Simulation summary

Calculations on Rb2NaScF6 in Fm-3m with r2SCAN yield a volume of 15.7 Å³/atom.

Calculations on Ag5SnPbO6 in P312 (-1.5% uniaxial strain along [11-20]) with PBE yield a volume of 15.2 Å³/atom.

Calculations on Te in Pm-3m with LDA yield a volume of 31.0 Å³/atom. In experiments on Te (P3121), the volume is 34.00 Å³/atom (diffraction).

Calculations on Ga3SbAs2 in P3m1 with WC yield a volume of 24.9 Å³/atom.

Calculations on L10 AuCu in P4/mmm with PBEsol yield a volume of 14.2 Å³/atom. In experiments on AuCu (P4/mmm), the volume is 14.39 Å³/atom (diffraction).

Calculations on Sc4InN5 in R-3m (+0.8% biaxial strain in the (0001) plane) with SevenNet-0 (machine-learned potential) yield a volume of 11.8 Å³/atom.

With PBE, we obtain for In4As3Sb in Amm2 (-3% biaxial strain in the (001) plane) a volume of 30.2 Å³/atom.

With PBEsol, we obtain for LiBF4 in P-43m a volume of 9.9 Å³/atom. When LiBF4 (P3121) is measured, the volume is 12.67 Å³/atom (200 K, diffraction).

With r2SCAN, we obtain for Cd2TiSnO6 in R3 (+0.8% biaxial strain in the (0001) plane) a volume of 12.6 Å³/atom.

With r2SCAN, we obtain for InCu7O4 in C2/m (+2.25% biaxial strain in the (001) plane) a volume of 14.3 Å³/atom.

Calculations on HfZrO4 in Pban with PBEsol yield a volume of 10.9 Å³/atom.

Calculations on MnVO3 in R-3 with PBE yield a volume of 10.3 Å³/atom.

With MACE-MPA-0 (machine-learned potential), we obtain for Hf2GeO6 in Immm a volume of 10.3 Å³/atom.

Calculations on CoPtNi2 in Pmmm with PBEsol yield a volume of 11.7 Å³/atom.

Calculations on cubic perovskite SrTiO3 with PET-OMat-S (machine-learned potential) yield a volume of 12.3 Å³/atom. When it is measured, the volume is 11.91 Å³/atom (diffraction).

Calculations on Cd2HgS2Se in P3m1 (+0.8% biaxial strain in the (0001) plane) with optB86b-vdW yield a volume of 27.1 Å³/atom.

With PBE, we obtain for TaVN2 in P-6 (+2% biaxial strain in the (0001) plane) a volume of 11.0 Å³/atom.

With PBE, we obtain for ZnGePAs in I2_12_12_1 (-2% uniaxial strain along [010]) a volume of 21.8 Å³/atom.

With GFN1-xTB (tight binding), we obtain for Ga3AlN4 in Pm a volume of 12.8 Å³/atom.

With PBEsol, we obtain for Ba2YGaS5 in Cmc2_1 (-0.5% biaxial strain in the (010) plane) a volume of 25.3 Å³/atom.

With PBE, we obtain for fluorite-type PtSn2 in Fm-3m a volume of 23.4 Å³/atom. In the lab, it shows a volume of 22.19 Å³/atom (diffraction).

With SevenNet-l3i5 (machine-learned potential), we obtain for Ni6As2P in P-6 (+2.25% biaxial strain in the (0001) plane) a volume of 12.0 Å³/atom.

With GFN1-xTB (tight binding), we obtain for GaAlP2 in R3m (-2.4% biaxial strain in the (0001) plane) a volume of 21.2 Å³/atom.

Calculations on Mn3GaN in Pm-3m with PBE yield a volume of 10.7 Å³/atom. Measurements on Mn3GaN (Pm-3m) find a volume of 11.85 Å³/atom (diffraction).